Computed values

| compound | space group | system | experiment | functional | remark | volume [Å³ per atom] |
|---|---|---|---|---|---|---|
| CaGd3Se4 | Cmmm | - | - | SevenNet-0 (machine-learned potential) | not the ground state | 25.2 |
| In3Ag2Co2Sb3 | P3m1 | at p = 4 GPa | - | PET-OMAD-S (machine-learned potential) | - | 19.8 |
| khatyrkite (Al2Cu) | - | -0.75% strain applied along the [100] axis | unstrained Al2Cu (I4/mcm): volume = 14.96 Å³/atom (diffraction) | r2SCAN meta-GGA | - | 14.4 |
| spinel ZnGa2O4 | Fd-3m | - | - | PET-OMAD-S (machine-learned potential) | - | 10.4 |
| Pt3NiGe4 | Pm | - | - | DFT (PBEsol) | - | 15.4 |
| Au4Ag3CdIn | P-1 | P-1-type order, 67% pairs of dissimilar atoms | - | DFT (PBEsol) | - | 17.5 |
| CoNi5Ge3 | Amm2 | - | - | DFT (PBEsol) | - | 11.5 |
| Mg2CdHg3O6 | C2/m | - | - | MACE-MPA-0 (machine-learned potential) | - | 15.0 |
| HfGa2-type TiAl2 | - | -0.75% (001) biaxial strain | unstrained TiAl2 (Cmmm): volume = 16.09 Å³/atom (diffraction) | EAM (force field) | - | 16.5 |
| Ti2Ru2CoCuAl2 | P-4m2 | P-4m2 order with 100% unlike pairs | - | SOGGA | - | 13.1 |
| Mg2OsGa3 | R-3m | - | - | DFT (PBEsol) | - | 16.3 |
| Ti2CoPtSi2 | R3m | - | - | PET-OMat-S (machine-learned potential) | - | 16.1 |
| InTe2 | P-3m1 | - | - | rev-vdW-DF2 | - | 31.4 |
| CSe2 | Cmce | - | - | r2SCAN+rVV10 | - | 28.3 |
| ZrIrAs | P4/nmm | - | - | DFT (PBEsol) | - | 19.7 |
| RbCrSe2O8 | P-3 | parallel (FM) spin order | - | r2SCAN meta-GGA | - | 15.2 |